{"compound": "PdAuCu2Sn2", "space_group": "I4mm", "system": "(100) surface, 6.0 Å film", "method": "GGA-PBE", "density of states within about 0.2 eV of the Fermi level [states/eV per atom]": 0.407}
{"compound": "Ta2MoWO11", "space_group": "R3m", "method": "PBE+D3(BJ)", "volume [Å³/atom]": 15.8}
{"compound": "trigonal AlBN₂", "space_group": "P3m1", "system": "(11-20)-oriented surface, 7.1 Å film", "method": "vdW-DF-cx", "ionization energy [eV]": 5.04}
{"compound": "tetragonal ScSi₂NbO₈", "space_group": "I-4m2", "system": "silicon-site iron (FeSi) (site 1 of 2), 1 in 6", "method": "HSE", "calculated widest gap near the Fermi level [eV]": 2.246, "calculated gap between filled and empty levels [eV]": 0.000, "net spin moment of the cell [μB]": 4, "largest spin moment on one atom [μB]": 3.434}
{"compound": "hexagonal Ca₃S₂Se", "space_group": "P-6m2", "system": "(11-20)-oriented surface, 10.0 Å film", "method": "r2SCAN+rVV10", "calculated smallest direct gap [eV]": 2.439}
{"compound": "monoclinic Cd₃SSe₂", "space_group": "Cm", "method": "r²SCAN", "calculated widest gap near the Fermi level [eV]": 1.205, "calculated gap between filled and empty levels [eV]": 1.205}
{"compound": "monoclinic Pt₄Ni₃PdSi₈", "space_group": "Pm", "method": "AM05", "density of states within about 0.4 eV of the Fermi level [states/eV per atom]": 0.290}
{"compound": "GeSb₂SeTe₃", "system": "selenium-site bromine (BrSe) in a sheet, 1 in 4", "method": "GGA-PBEsol", "lattice constant a [Å]": 4.194, "height between the outermost atoms [Å]": 10.66, "mean distance from the doped site to its 3 nearest neighbours [Å]": 2.893, "change in area per atom [%]": 3.289}
{"compound": "rock-salt PbSe", "space_group": "Fm-3m", "system": "(110) surface, 6.6 Å film", "method": "PET-OMAD-S (machine-learned potential)", "surface energy [J/m2]": 0.61}
{"compound": "SnZnTe2", "space_group": "R3m", "method": "LDA", "remark": "doubtful: the gap is so narrow that the bands may be inverted", "mean electron mass [m_e]": 0.30}
{"compound": "monoclinic GeC₃Si₁₂", "space_group": "Pm", "method": "GGA-PBE", "remark": "doubtful: it includes the strain energy of another functional's geometry", "energy of formation [eV/atom]": 0.24}
{"compound": "orthorhombic TiNiGe", "space_group": "Pnma", "method": "revTPSS", "remark": "doubtful: it includes the strain energy of another functional's geometry", "energy of formation [eV/atom]": -0.77}
{"compound": "SnGeH", "system": "2D form, with Cl for the outermost H", "method": "GGA-PBEsol", "remark": "doubtful: so small a gap may close between the k-points", "calculated band gap [eV]": 0.09}
{"compound": "trigonal WSSe", "space_group": "P-3m1", "system": "selenium-site iodine (ISe), 1 in 8", "method": "LDA", "remark": "doubtful: it includes the strain energy of another functional's geometry", "substitution energy [eV]": 1.56}
{"compound": "tetragonal silver(I) perrhenate (AgReO₄)", "space_group": "I4₁/a", "method": "r²SCAN", "lattice constant a [Å]": 5.360, "lattice constant c [Å]": 11.57, "density [g/cm³]": 7.154, "mean distance to the nearest neighbour [Å]": 1.875, "shortest distance between two atoms [Å]": 1.751, "observed": "a = 5.366, c = 11.845 Å (powder XRD), density = 7.05 g/cm³ (298 K)"}
{"compound": "orthorhombic Sn₃Si₃C₂Ge₄", "space_group": "Pmm2", "system": "germanium-site arsenic (AsGe) (site 4 of 4), 12.5% As", "method": "GGA-PBEsol", "density of states within about 0.4 eV of the Fermi level [states/eV per atom]": 0.166}